Simulation summary

GaRh$_{2}$V in P4/mmm, (1 1 0) facet, 3.9 Å thin film | PBEsol | vacuum work function 4.67 eV
ZnRh$_{4}$Sc$_{3}$ in R-3m, (10-10) facet, 5.1 Å thin film | r2SCAN | mean distance to the closest neighbouring atom 2.552 Å | z$_{max}$ − z$_{min}$ of the slab's atomic positions 4.020 Å | smallest interatomic separation 2.447 Å
TiBaO$_{3}$ in C2/c, (0 0 1) facet, 5.9 Å thin film | r2SCAN | surface energy γ 0.59 J/m²
Sn$_{2}$CdAg$_{2}$Au$_{4}$ in Cm | PET-OMat-S (machine-learned potential) | atomic volume 20.5 Å^3/atom
GaAlAsSb in Pmc21, (010) surface, 14.4 Å film | HSE06 | calculated bandgap 0.93 eV
V$_{2}$Te$_{3}$, atomically thin sheet | LDA | electronic DOS in a window of about ±0.4 eV centered on the Fermi energy 0.708 states/eV per atom
SrN$_{6}$ in Fddd, (0 1 0) facet, 11.5 Å thin film | r2SCAN | surface energy γ 0.40 J/m²
AlGaInAs$_{3}$ in C2, Sb$_{As}$ (next to 1 Al, 1 Ga and 2 In), sublattice concentration 1/18 | HSE06 | substitution energy 0.67 eV
FeCo2Ni5 in Cmmm | HSE06 | magnetic moment 1.36 μ_B/atom
Au$_{8}$PdMg$_{2}$ in C2/m, (1 1 0) facet, 11.6 Å thin film | SevenNet-l3i5 (machine-learned potential) | surface energy γ 0.94 J/m²
Co$_{5}$Hf in F-43m, neutral V$_{Hf}$, 24 atoms per supercell | PBEsol | electronic DOS in a window of about ±0.4 eV centered on the Fermi energy 1.337 states/eV per atom | spin polarization near E$_{F}$ -67.73 % | total spin moment m$_{s}$ of the cell 29.54 Bohr magnetons | maximum local spin moment 1.791 Bohr magnetons
Nb3V2C2N3 in P3m1, neutral V-on-Nb antisite (site 3 of 3), 40-atom cell | r²SCAN+SOC | electronic DOS in a window of about ±0.4 eV centered on the Fermi energy 0.524 states/eV per atom
CrB-type SrGe, (0 0 1) facet, 10.3 Å thin film | PBEsol | electronic DOS in a window of about ±0.2 eV centered on the Fermi energy 0.424 states/eV per atom
Si$_{35}$C$_{33}$O$_{2}$ in P1, middle dopant–dopant configuration | CAM-B3LYP (remark: doubtful: it includes the strain energy of another functional's geometry) | pair interaction energy (negative = attractive) -0.693 eV
ZrBaGeO$_{5}$ in C2/c | HSE06 | calculated maximum bandgap in the neighbourhood of the Fermi energy 5.361 eV | calculated energy gap between occupied and unoccupied states 5.361 eV
TaGaSrO$_{5}$ in C2/c, (0 1 0) facet, 9.2 Å thin film | r2SCAN | ionization potential 5.81 eV
SrZn2Al5 in Immm, Tl substituting for Al (7-fold site), 1 in 20 | HSE06 | substitution energy 0.55 eV
SnZrBa$_{2}$O$_{6}$ in Fm-3m | SOGGA | calculated maximum bandgap in the neighbourhood of the Fermi energy 4.212 eV | calculated energy gap between occupied and unoccupied states 4.212 eV [experiment: BaZr0.5Sn0.5O3 (alloy, Pm-3m): band gap 4.2 eV (UV-vis diffuse reflectance at room temperature)]
AuLaGe in P-6m2, (11-20) facet, 6.6 Å thin film | r2SCAN | mean distance to the closest neighbouring atom 2.758 Å | z$_{max}$ − z$_{min}$ of the slab's atomic positions 4.840 Å | smallest interatomic separation 2.543 Å
Hg$_{2}$GeTe$_{4}$ in I-4, Al$_{Hg}$ (site 2 of 2), sublattice concentration 1/10 | r2SCAN (remark: doubtful) | substitution energy -0.57 eV
Al$_{3}$Ga$_{3}$N$_{4}$P$_{2}$ in P3m1, neutral V$_{N}$ (site 3 of 4), 36 atoms per supercell | HSE06 | electronic DOS in a window of about ±0.4 eV centered on the Fermi energy 0.099 states/eV per atom
InLi$_{2}$RbCl$_{6}$ in R-3, (11-20) facet, 12.7 Å thin film | PBEsol | EA 3.98 eV
NiTiGe$_{2}$ in P4/nmm, (1 0 0) facet, 11.0 Å thin film | r²SCAN+rVV10 | electronic DOS in a window of about ±0.2 eV centered on the Fermi energy 0.693 states/eV per atom
Ga$_{3}$Cu$_{3}$Rh in P6$_{3}$/m | HSE06 (remark: doubtful: it includes the strain energy of another functional's geometry) | ΔH$_{f}$ -0.32 eV atom⁻¹
Co7Al in Fm-3m, Ir substituting for Co (next to 12 Co), 1 in 28 | r2SCAN | substitution energy -0.01 eV
TiSbSe4 in C2/m | SevenNet-0 (machine-learned potential) (remark: doubtful: it includes the strain energy of another functional's geometry) | ΔH$_{f}$ -0.68 eV atom⁻¹
Li$_{5}$NBr$_{2}$ in Immm, (0 1 0) facet, 12.0 Å thin film | HSE06 | calculated bandgap 2.14 eV
ScTaO4 in Pmn21, (100) surface, 7.8 Å film | HSE06 | ionization potential 8.44 eV
Pt2In3 in P-3m1, As substituting for Pt, 1 in 12 | r²SCAN+SOC | electronic DOS in a window of about ±0.4 eV centered on the Fermi energy 0.248 states/eV per atom
InGa3S4 in R3m, neutral In vacancy, 32-atom cell | HSE06+D3(BJ) (remark: doubtful) | calculated maximum bandgap in the neighbourhood of the Fermi energy 0.286 eV | total spin moment m$_{s}$ of the cell 1 Bohr magnetons
Ga$_{7}$Cu$_{2}$Y$_{3}$ in C2/m, Zn$_{Ga}$ (7-fold site), sublattice concentration 1/21 | vdW-DF3-opt2 (remark: doubtful: it includes the strain energy of another functional's geometry) | substitution energy 0.18 eV
TlNi3O6 in C2/m, (010) surface, 8.4 Å film | r²SCAN+rVV10 | magnetic moment 0.10 μ_B/atom